Calculated properties

Within AM05, Re₃V₃Sb₂ in R32 is found to have a density of states N(E) averaged over approximately E_F ± 0.2 eV of 0.774 states/eV per atom.
Within BLYP, SnAg₂BaSe₄ in I4̄2m is found to have a density of states N(E) averaged over approximately E_F ± 0.4 eV of 0.041 states/eV per atom.
Within PBEsol, CoCr in Pnma is found to have a density of states N(E) averaged over approximately E_F ± 0.2 eV of 1.168 states/eV per atom and a total energy with respect to the P4/mmm structure of 40.63 meV atom⁻¹.
vanadium dioxide in Fm3̄m was studied in optB86b-vdW, where its magnetic moment equals 0.33 μB per atom.
GaIn₂BP₄ in Amm2 was studied in HSE06, where its mass per unit volume equals 4.455 g/cm³, its ⟨d_NN⟩ equals 2.232 angstrom, its unit-cell edge length a equals 7.732 angstrom, its length of lattice vector b equals 7.625 angstrom and its cell length c equals 10.98 angstrom.
Within TM, ordered CoPdGe₀.₅Si₀.₅ in P4mm is found to have a magnetic moment of 0.31 μB per atom.
Within r2SCAN, Ir₃Fe in Pm3̄m (+1.6% uniaxial strain along [001], other dimensions held) is found to have a density of states N(E) averaged over approximately E_F ± 0.4 eV of 0.952 states/eV per atom, a max. atomic spin moment m_s of 3.228 Bohr magnetons, a strain energy of 4.707 meV atom⁻¹ and a stress along the uniaxial loading direction (positive for tension) of 6.840 GPa.
Pb3ZnSeTe3 in P3m1 was studied in LDA, where its average electron effective mass equals 0.34 mₑ.
MgIn2SnO6 in P-3m1 was studied in SCAN0, where its computed band gap equals 2.46 eV.
Within PBEsol, Co₇Mn in Fm3̄m (at 6 GPa) is found to have a density of states N(E) averaged over approximately E_F ± 0.2 eV of 1.448 states/eV per atom, a spin polarisation of the electronic states near the Fermi level of -13.45 % and a max. atomic spin moment m_s of 1.701 Bohr magnetons.
ordered Hg₀.₂₅Zn₀.₇₅Se₀.₇₅Te₀.₂₅ in P3m1 was studied in PET-OMat-S (machine-learned potential), where its formation energy from the elements equals -0.49 eV/atom.
BiGd₂O₂ in I4/mmm was studied in PBEsol, where its magnetic moment equals 2.79 μB per atom.
Within r²SCAN+rVV10, TlScTe₃ in Cmc2₁ (remark: doubtful: it includes the strain energy of another functional's geometry) is found to have a formation energy from the elements of -0.74 eV/atom.
Hf₂InCuO₆ in R3 was studied in r2SCAN, where its average volume per atom equals 12.4 Å3/atom.
Within PBEsol, Al₄N₂PSb in Amm2 is found to have a density of states N(E) averaged over approximately E_F ± 0.2 eV of 0.260 states/eV per atom.
Within vdW-DF2, Ta₃Pb₄NaO₁₂ in Im3̄m is found to have a computed band gap of 2.41 eV.
Within HSE06, MnP-type iridium monosilicide in Pnma (+4.5% uniaxial strain along [010], other dimensions held) is found to have a computed band gap of 0.00 eV.
Within PBEsol, KNaAl2Ge2 in P4mm (at 8 GPa) is found to have a lowest zone-center optical phonon frequency (negative if imaginary) of 79.39 cm-1.
Within LDA, MnFeCoNi5 in Amm2 is found to have a magnetic moment of 1.25 μB per atom.
Experiment gives SnPtLa (Pnma) a volume of 23.63 Å³/atom (diffraction). SnPtLa in F4̄3m was studied in r2SCAN, where its average volume per atom equals 27.0 Å3/atom.
NaFeO3 in R-3 was studied in LAK, where its computed E_g (direct) equals 1.631 eV.
Within HSE06, SbRhF₆ in R3̄ is found to have a computed band gap of 3.41 eV.
Within r²SCANh, ordered Ga₀.₇₅Al₀.₂₅P₀.₂₅As₀.₇₅ in Pmm2 (-1.5% uniaxial strain along [100]) is found to have a computed band gap of 1.84 eV.
HfZrMoSe6 in P312 was studied in r²SCAN+rVV10, where its average volume per atom equals 24.1 Å3/atom.
gold trichloride in P2₁/c (at 8 GPa) was studied in HSE06+D3, where its computed band gap equals 2.24 eV.
Pd₇Zr in Fm3̄m (at 3 GPa) was studied in GFN1-xTB (tight binding), where its incompressibility equals 153 GPa.
Pt₂ZrSSe₅ in P3m1 was studied in rev-vdW-DF2, where its formation energy from the elements equals -0.76 eV/atom.
Within r2SCAN, Co2NiRuAl4 in Pmm2 is found to have a formation energy from the elements of -0.64 eV/atom.
Within r2SCAN, RuCo₇ in I4/mmm is found to have a formation energy from the elements of 0.02 eV/atom.
Within GFN1-xTB (tight binding), W₆Mo in C2/m (at 12 GPa) is found to have an average volume per atom of 16.5 Å3/atom.
TaTi2SiC4 in P3m1 (-4.5% biaxial strain in the (10-10) plane, other dimensions held) was studied in r2SCAN, where its density of states N(E) averaged over approximately E_F ± 0.2 eV equals 0.245 states/eV per atom, its strain energy equals 76.70 meV atom⁻¹ and its average of the two in-plane principal stresses (tension taken as positive) equals -23.45 GPa.
Within HSE06+D3(BJ), C₄H₄TlI₃N₂ in P1̄ (-0.75% uniaxial strain along [010]) (remark: doubtful) is found to have a direction-averaged hole mass m_h (harmonic mean) of 2.616 mₑ.